Computed values

In experiments on Nb (Im-3m), the volume is 17.98 Å³/atom (diffraction).
Q: What does r2SCAN give for Nb (space group Im-3m)?
A: The atomic volume is 18 Å3/atom.

Task: estimate the r2SCAN result for tetragonal Hf4CN2 (space group I4/mmm, #139).
Answer: atomic volume 14 Å3/atom

Experiment gives unstrained Rh3Hf (Pm-3m) a volume of 14.96 Å³/atom (diffraction).
Q: What does MACE-MPA-0 (machine-learned potential) give for cubic Rh3Hf (space group Pm-3m, #221) (ε_biax = -2.4% in the (001) plane)?
A: The atomic volume is 15 Å3/atom.

Q: What does PBEsol give for rhombohedral PbCdO3 (space group R-3c, #167)?
A: The atomic volume is 14 Å3/atom.

When TiB2 (P6/mmm) at ambient pressure is measured, the volume is 8.55 Å³/atom (diffraction).
Task: estimate the MS2 result for AlB2-type titanium diboride (at a pressure of 7.5 GPa).
Answer: atomic volume 8 Å3/atom

In experiments on PbS (Fm-3m) at ambient pressure, the volume is 25.98 Å³/atom (200 K, diffraction).
Task: estimate the PET-OMAD-S (machine-learned potential) result for galena (PbS) (space group Fm-3m) (at 1 GPa).
Answer: atomic volume 25 Å3/atom

Experiment gives CuLaO2 (R-3m) a volume of 18.10 Å³/atom (diffraction).
Q: What does CHGNet 0.3.0 (machine-learned potential) give for delafossite CuLaO2 (space group R-3m, #166)?
A: The atomic volume is 18 Å3/atom.

As measured, CdCO3 (R-3c) has a volume of 11.39 Å³/atom (diffraction).
Task: estimate the SevenNet-0+D3(BJ) (machine-learned potential) result for otavite (cadmium(II) carbonate).
Answer: atomic volume 12 Å3/atom

Experiment gives GaCaGeH (P3m1) a volume of 17.90 Å³/atom (diffraction).
Q: What does PET-OMAD-S (machine-learned potential) give for trigonal GaCaGeH (space group P3m1, #156)?
A: The atomic volume is 17 Å3/atom.

In experiments on Cu2La (P6/mmm), the volume is 20.76 Å³/atom (diffraction).
Q: What does WC give for hexagonal Cu2La (space group P6/mmm, #191)?
A: The atomic volume is 20 Å3/atom.

Measurements on CdSe (P63mc) find a volume of 28.05 Å³/atom (diffraction).
Q: What does PET-MAD-S 1.6 (machine-learned potential) give for zinc-blende cadmium(II) selenide (space group F-43m, #216)?
A: The atomic volume is 29 Å3/atom.

Experimentally, Mg2Sn (Fm-3m) has a volume of 25.73 Å³/atom (diffraction).
Task: estimate the PBEsol result for antifluorite Mg2Sn (space group Fm-3m).
Answer: atomic volume 26 Å3/atom

In experiments on NbC (Fm-3m), the volume is 11.16 Å³/atom (diffraction).
Q: What does PBE+rVV10L give for hexagonal columbium carbide (NbC) (space group P-6m2, #187)?
A: The atomic volume is 12 Å3/atom.

Q: What does PET-MAD-S 1.6 (machine-learned potential) give for tetragonal MgKAs (space group P4/nmm, #129)?
A: The atomic volume is 27 Å3/atom.

Q: What does PBEsol give for trigonal SiGe (space group P-3m1, #164)?
A: The atomic volume is 21 Å3/atom.

When unstrained NbN (P-6m2) is measured, the volume is 10.44 Å³/atom (diffraction).
Task: estimate the PBEsol result for WC-type niobium(III) nitride (space group P-6m2, #187) (ε_biax = -1% in the (11-20) plane).
Answer: atomic volume 11 Å3/atom

Q: What does SCAN give for tetragonal ZnMgO2 (space group P-4m2, #115)?
A: The atomic volume is 12 Å3/atom.

Q: What does PBEsol give for rhombohedral VTiC2 (space group R-3m, #166)?
A: The atomic volume is 9 Å3/atom.

In the lab, Si2N2O (Cmc21) shows a volume of 11.76 Å³/atom (diffraction).
Task: estimate the AM05 result for orthorhombic disilicon dinitride oxide (Si2N2O) (space group Cmc21, #36).
Answer: atomic volume 12 Å3/atom

In experiments on AuScGe (P63mc) at ambient pressure, the volume is 18.34 Å³/atom (diffraction).
Q: What does PBEsol give for hexagonal AuScGe (space group P63mc, #186) (at a pressure of 2.5 GPa)?
A: The atomic volume is 18 Å3/atom.

In the lab, ZrO2 (P21/c) shows a volume of 11.72 Å³/atom (diffraction).
Task: estimate the PBE result for m-zirconium(IV) oxide.
Answer: atomic volume 12 Å3/atom

When InP (F-43m) is measured, the volume is 25.41 Å³/atom (diffraction).
Q: What does PET-OMat-S+D3(BJ) (machine-learned potential) give for ZB indium monophosphide?
A: The atomic volume is 26 Å3/atom.

As measured, unstrained BN (F-43m) has a volume of 5.91 Å³/atom (diffraction).
Q: What does PBEsol+D3(BJ) give for c-boron nitride (ε_biax = +1% in the (001) plane)?
A: The atomic volume is 6 Å3/atom.

Task: estimate the WC result for K2Li2TeS (space group Imma).
Answer: atomic volume 26 Å3/atom